compound  space group  system  theory  remark  result  experimental value
Sc2PBi  P63/mmc  -  PET-OMat-S (machine-learned potential)  -  lowest ω_opt(Γ) (< 0 if imaginary) 50.22 cm-1  -
MgGa  #63  (001) surface plane, 10.3 Å slab  DFT-r2SCAN  -  specific surface energy 0.99 J/m^2  -
CrN  I4/m  W substituting for Cr, 1 in 12  SevenNet-l3i5 (machine-learned potential)  doubtful: the cells may differ in a second way, such as a distortion that only some of them made, so their differences needn't come from the stated change  substitutional energy 0.80 eV  -
Sr2PtH6  #64  (110) surface plane, 5.1 Å slab  DFT-r2SCAN  -  calculated bandgap 2.74 eV  -
Al2O3  #8  neutral Va_{O} (3-fold site), supercell size: 30 atoms  evGW0@r2SCAN  -  calculated widest gap in the density of states around EF 6.808 eV; calculated energy gap between occupied and unoccupied states 6.808 eV  undoped Al2O3 (R-3c): band gap 9.0 eV
Zr2FeIn  #123  (110) surface plane, 4.4 Å slab  DFT-r2SCAN  -  near-EF spin polarization 12.15 %  -
SrBi2O4  #12  Na_{Bi} (site 2 of 2), on 1 of 8 sublattice sites  DFT-HSE06  doubtful: the moment doesn't fit the electron count, so bands are partly filled on this k-mesh  calculated widest gap in the density of states around EF 1.756 eV; calculated energy gap between occupied and unoccupied states 0.000 eV; total spin moment per cell 1 Bohr magnetons; largest single-site spin moment (m_max) 0.715 Bohr magnetons  -
YSi3  #139  Mo_{Y} (site 2 of 2), doped with 25% molybdenum  DFT-HSE06  -  electronic density of states near the Fermi level (within about 0.4 eV) 0.319 states/eV per atom  -
ordered Hg0.5Zn0.5Se  #122  -  DFT-PBEsol  -  atomic volume 25.3 Å3/atom  -
GaAl4B3P8  #8  neutral Va_{P} (site 5 of 6), supercell size: 32 atoms  DFT-r2SCAN  doubtful: the moment doesn't fit the electron count, so bands are partly filled on this k-mesh  calculated widest gap in the density of states around EF 0.216 eV; calculated energy gap between occupied and unoccupied states 0.000 eV  -
CuF3  -  2D slab  r2SCAN+D3(BJ)-ATM  -  EA 8.40 eV  -
Y4PdZn2Al  R-3m  (10-10) surface, 4.3 Å film  DFT-PBEsol  -  electronic density of states near the Fermi level (within about 0.2 eV) 1.207 states/eV per atom  -
MoTlOI4  #5  2D slab, 1-layer-thick film  DFT-r2SCAN  not the ground state  largest single-site spin moment (m_max) 0.480 Bohr magnetons  -
Sc12GaAl3  P4/mmm  neutral Sc interstitial, 32-atom cell, from the pure elements  r2SCAN+SOC  doubtful: it includes the strain energy of another functional's geometry  formation enthalpy 3.30 eV  -
Cd2HgS3  Cmc21  -  Stillinger-Weber (force field)  -  atomic volume 24.9 Å3/atom  -
LaPdAgSn2  #129  (100) surface plane, 4.6 Å slab  DFT-r2SCAN  -  electron work function 4.17 eV  -
K5RbBr6  #8  -  DFT-r2SCAN  -  atomic volume 37.1 Å3/atom  -
Cu3Si  -  (0001) film, about 8 Å thick, with Au for the outermost Cu  BLYP  -  electronic density of states near the Fermi level (within about 0.2 eV) 0.342 states/eV per atom  -
YBiO2Se  Cmcm  -  DFT-r2SCAN  -  average electron effective mass 0.59 m0  -
LaTa2Si2C  #123  -  r2SCAN-L  -  electronic density of states near the Fermi level (within about 0.4 eV) 0.530 states/eV per atom  -
ordered Ga0.75Al0.25P  #20  In_{Al}, on 1 of 8 sublattice sites  PBEsol+D3(BJ)  doubtful: it includes the strain energy of another functional's geometry  substitutional energy 0.80 eV  -
MnFeAl2  Cmcm  (110) surface, 8.1 Å film  PBEsol+DMFT  -  largest paramagnetic-state d-shell local moment at long times 2.927 Bohr magnetons; maximum equal-time d-shell moment 3.196 Bohr magnetons  -
SrCF  #12  -  DFT-PBEsol  -  average electron effective mass 0.88 m0  -
NaSrBO3  C2/m  -  B1WC  -  calculated bandgap 5.35 eV  -
SrIn2I4  #12  (100) surface plane, 12.2 Å slab  r2SCAN+SOC  -  specific surface energy 0.05 J/m^2  -
BaMgGa3  #119  -  PET-OMAD-S (machine-learned potential)  -  bulk modulus B 42 GPa  -
fct CoPt  -  Cr_{Pt}, doped with 12.5% chromium  DFT-HSE06  -  electronic density of states near the Fermi level (within about 0.4 eV) 0.346 states/eV per atom; near-EF spin polarization -33.61 %; total spin moment per cell 23.61 Bohr magnetons; largest single-site spin moment (m_max) 3.298 Bohr magnetons  -
3R-Lu2CCl2  -  2D slab, 2-layer  rev-vdW-DF2  -  mh* (harmonic average over directions) 0.744 m0  -
Ca2Mg3Ir  #194  -  DFT-PBEsol  -  atomic volume 22.7 Å3/atom  -
UCu2Si2  #139  (100) surface plane, 7.8 Å slab  DFT-r2SCAN  -  electronic density of states near the Fermi level (within about 0.2 eV) 0.665 states/eV per atom; near-EF spin polarization 40.83 %  -
K2MnSe2  #72  neutral H_{i}, supercell size: 30 atoms  DFT-PBEsol  not the ground state; doubtful  largest single-site spin moment (m_max) 4.211 Bohr magnetons  -
Sc2Ag2SnS6  #12  -  DFT-r2SCAN  -  calculated smallest valence-to-conduction band gap at the same k-point 1.127 eV  -